First-principles data

Calculations on PbSb2O6-type SrSb2O6(10-11) (7.0 Å thick film) with HSE06@PBE yield a theoretical minimum direct band gap of 3.989 eV.

Calculations on a neutral native Hf interstitial in ε-HfH2 (space group I4/mmm, no. 139) (supercell of 24 atoms) with GGA-PBEsol yield an average DOS within approximately ±0.4 eV of the Fermi level of 0.247 states/eV per atom.

With r2SCAN+rVV10, we obtain for a neutral Nb vacancy (site 2 of 4) in trigonal Nb4WCN4 (space group P3m1, no. 156) (supercell of 40 atoms) an average DOS within approximately ±0.4 eV of the Fermi level of 0.145 states/eV per atom.

With HSE06@PBE, we obtain for a (100) film of SrCdGeTe4 (about 13 Å thick (on the ordered crystal's own axes), with Se for the outermost Te) a theoretical bandgap energy of 1.26 eV.

Calculations on monoclinic ordered Hg0.75Zn0.25Se0.5Te0.5(010) (space group Cm, no. 8) (6.6 Å thick film) with WC yield a theoretical minimum direct band gap of 1.267 eV.

As measured, CoSi2 (Fm-3m) has a work function of 4.4 eV (approximate mid-value of reported values). With GGA-PBE, we obtain for fluorite-type CoSi2(110) (9.5 Å thick film) a vacuum work function of 4.84 eV.

When GaS (P63/mmc) is measured, the ionisation energy is 6.5 eV (ultraviolet photoemission in ultrahigh vacuum). Calculations on a 2D sheet of β-GaS (3-layer slab) with r2SCAN+D4 yield an ionization energy of 6.08 eV.

With PBE0@PBE, we obtain for trigonal Ga5AlN6(10-10) (space group P31m, no. 157) (9.6 Å thick film) a theoretical minimum direct band gap of 3.868 eV.